Compound  Space group  System  Method  Remark  Result  measured
orthorhombic NTa3Zn  Cmcm, #63  -  r2SCAN meta-GGA  -  a-axis length 3.165 Å; lattice parameter b 10.76 Å; lattice parameter c 8.308 Å; mass per unit volume 14.61 g cm⁻³; mean NN distance 2.259 Å  -
rhombohedral CdGeO3 (cadmium metagermanate)  R3c, #161  using the ZnGeO3 cell parameters  r2SCAN meta-GGA  -  median optical transition energy 11.09 eV  -
tetragonal Pb4SSnTe4  I4/mmm, #139  -2.4% [001] uniaxial strain, lateral dimensions fixed  DFT-LDA  -  strain-induced change in total energy 8.771 meV atom⁻¹; σ_uniaxial (tensile > 0) -3.953 GPa  -
Ag (silver)  -  -  GFN1-xTB (tight binding)  -  K0 112 GPa  bulk modulus = 100 GPa (fcc, commercial purity)
orthorhombic BaS3Sr2  Immm, #71  -  r2SCAN meta-GGA  -  atomic volume 29.5 Å³/atom  -
triclinic AlMo8NiW2  P-1, #2  -  HSE06 hybrid DFT  -  calculated band gap 0.00 eV  -
orthorhombic Ir4ScTi2V2Y  C222, #21  (001) plane strained biaxially by -3%  HSE06 hybrid DFT  -  DOS near EF (about ±0.2 eV) 0.427 states/eV per atom; strain-induced change in total energy 27.22 meV atom⁻¹; mean in-plane stress σ∥ (positive = tensile) -8.374 GPa  -
orthorhombic Fe7Ti2  Fmmm, #69  -  DFT (PBEsol)  -  mass per unit volume 7.573 g cm⁻³; mean NN distance 2.350 Å; a-axis length 4.499 Å; lattice parameter b 8.146 Å; lattice parameter c 11.65 Å; mean distance d_avg of the 16 nearest atoms from the Ti site 2.793 Å  -
monoclinic Al7Ti3  C2/m, #12  (001) plane strained biaxially by -3.6%  DFT (PBEsol)  -  DOS near EF (about ±0.2 eV) 0.466 states/eV per atom; strain-induced change in total energy 34.56 meV atom⁻¹; mean in-plane stress σ∥ (positive = tensile) -9.958 GPa  -
La2S2Se  R-3m  -  CAM-B3LYP  -  calculated lowest direct bandgap 6.556 eV  -
Mg2TaN3  C2/c  -0.75% uniaxial strain along [010]  DD-RSH-CAM  -  calculated lowest direct bandgap 3.886 eV  -
triclinic C6H3F5O3Se  P-1, #2  pressure: 1 GPa  r2SCAN+D3(BJ)  -  calculated band gap 3.74 eV  -
Y4CuAg2In  R-3m  -  r2SCAN meta-GGA  -  mass per unit volume 6.539 g cm⁻³; mean NN distance 3.048 Å; a-axis length 5.134 Å; lattice parameter c 25.02 Å; mean distance between the Y site and its first-shell neighbors 3.251 Å  -
HfPtAu7  Imm2  -  SevenNet-0 (machine-learned potential)  -  modulus of rigidity (Hill average) 11.86 GPa; aggregate Young's modulus Y (VRH) 34.58 GPa; Voigt-Reuss-Hill Poisson ratio ν_VRH 0.458; longitudinal sound velocity vl (polycrystalline) 2.928 km s⁻¹; polycrystalline shear wave velocity 0.814 km s⁻¹; ΘD (elastic) 105.3 K  -
tetragonal CGeLaMn2Si  P4mm, #99  -  PET-OMat-S (machine-learned potential)  without LO-TO splitting  maximum zone-center phonon frequency (no LO-TO splitting) 448 cm⁻¹  -
orthorhombic Ga2MgN4Sn  Amm2, #38  -  HSE06 hybrid DFT  -  calculated band gap 1.31 eV  -
orthorhombic Ge2Pd5Sr  Immm, #71  -  r2SCAN meta-GGA  -  d_max from Pd to its first coordination shell 3.028 Å  -
rhombohedral MgNi2O6Ta  R3, #146  -  r2SCAN meta-GGA  -  formation energy per atom -2.21 eV atom⁻¹  -
orthorhombic SSc4W3  Cmmm, #65  -  BEEF-vdW  -  formation energy per atom 0.34 eV atom⁻¹  -
rhombohedral AsInS2  R3m, #160  -  DFT (PBEsol)  doubtful  effective mass of electrons 0.21 m0  -
orthorhombic TaW3  Immm, #71  (100) plane strained biaxially by +3%  PET-OMAD-S (machine-learned potential)  -  strain-induced change in total energy 35.48 meV atom⁻¹; mean in-plane stress σ∥ (positive = tensile) 11.90 GPa  -
inverse perovskite InNSc3  -  pressure: 6 GPa  HSE06 hybrid DFT  -  calculated band gap 0.00 eV  -
trigonal Se4SnTe2W2  P3m1, #156  -  rVV10  -  formation energy per atom -0.24 eV atom⁻¹  -
Ag2SbGaTe4  Aem2  -  HSE06 hybrid DFT  doubtful: it includes the strain energy of another functional's geometry  formation energy per atom -0.16 eV atom⁻¹  -
hexagonal CaZnOS (calcium zinc oxysulfide)  P6_3mc, #186  -  DFT (PBEsol)  -  a-axis length 3.731 Å; lattice parameter c 11.27 Å; mass per unit volume 3.752 g cm⁻³; mean NN distance 2.103 Å  a = 3.757, c = 11.404 Å, density = 3.66 g/cm³ (hexagonal, calculated from lattice parameters)
orthorhombic PF3 (phosphorus trifluoride)  Ama2, #40  (100) plane strained biaxially by +1.5%  r2SCAN+D4  -  calculated band gap 6.23 eV  -
orthorhombic Ca2O4V  Pbam, #55  ferromagnetic (010) sheets with alternating magnetization  r2SCAN+rVV10  -  maximum local spin moment 1.001 μB  -
trigonal Al3B2GaN6  P3m1, #156  pressure: 10 GPa  DFT (PBEsol)  -  atomic volume 8.7 Å³/atom  -
rhombohedral Cu5Ir2  R-3m, #166  -  DFT (PBEsol)  -  DOS near EF (about ±0.2 eV) 0.542 states/eV per atom  -
BaSr2Cd3O6  C2  -  r2SCAN meta-GGA  -  calculated lowest direct bandgap 1.939 eV  -
tetragonal AlCu2Ti  P4/mmm, #123  -  DFT (PBEsol)  -  DOS near EF (about ±0.2 eV) 0.646 states/eV per atom; mean carrier speed at the Fermi energy 4.632 10⁵ m/s; degree of spin polarisation around EF 2.77 %; modulus of rigidity (Hill average) 65.96 GPa; aggregate Young's modulus Y (VRH) 170.6 GPa; second-order elastic constant C11 183.5 GPa  -
spinel Cr2CuSe4  -  [111] axis strained uniaxially by -2.25%  DFT-LDA  -  net spin moment 0.74 μB per atom  unstrained Cr2CuSe4 (normal spinel, Fd-3m): saturation moment per atom = 0.706 μB